Calculated properties

crystal & symmetry & system & method & remark & atomic volume [Å³/atom] & measured \\
\hline
ZnMgTe$_2$ & R3m & - & vdW-DF-cx & - & 31.9 & - \\
Nb$_2$ZnSe$_6$ & P4$_2$/mnm & 6 GPa & DFT-PBEsol & - & 21.8 & - \\
rutile TiO2 & P42/mnm & - & SevenNet-l3i5 (machine-learned potential) & - & 10.7 & volume 10.40 Å³/atom (diffraction) \\
Al$_2$GaIn$_4$Sb$_7$ & R3m & - & DFT-PBE & - & 33.7 & - \\
V$_2$O$_5$ & I4/mmm & 2 GPa & DFT-PBEsol & - & 15.0 & V2O5 (Pmmn) at ambient pressure: volume 12.80 Å³/atom (292 K, diffraction) \\
YBe$_2$N$_2$Cl & P-6m2 & - & MS2 & - & 11.7 & - \\
MoW$_2$S$_9$ & Cmmm & 0.5 GPa & DFT-r2SCAN & - & 27.4 & - \\
In2PSb & R-3m & +1% biaxial strain in the (0001) plane & DFT-PBEsol & - & 23.9 & - \\
PbSiPAs & R3m & - & DFT (LDA) & - & 22.6 & - \\
InGaSe2 & P3m1 & - & PET-MAD-S 1.6+D3(BJ) (machine-learned potential) & - & 26.7 & - \\
W$_3$Ta$_2$Ge$_2$Si$_8$ & Fmm2 & +2% equibiaxial strain in (001) & DFT-r2SCAN & - & 14.6 & - \\
gamma-WO$_3$ & - & -1.6% [001] uniaxial strain & SevenNet-0 (machine-learned potential) & doubtful & 14.3 & unstrained WO3 (P21/c): volume 13.24 Å³/atom (diffraction) \\
SiGe$_3$O$_8$ & Immm & +1.5% equibiaxial strain in (001) & PBE+D3(BJ) & - & 9.5 & - \\
monoclinic ordered PtS₀.₅Se₀.₅Te & Pm, No. 6 & - & rev-vdW-DF2 & - & 21.9 & - \\
CsCl-type InSe & - & - & DFT-PBEsol & - & 22.6 & - \\
ZrHfBa$_2$O$_6$ & P4/mmm & - & DFT (LDA) & - & 14.1 & - \\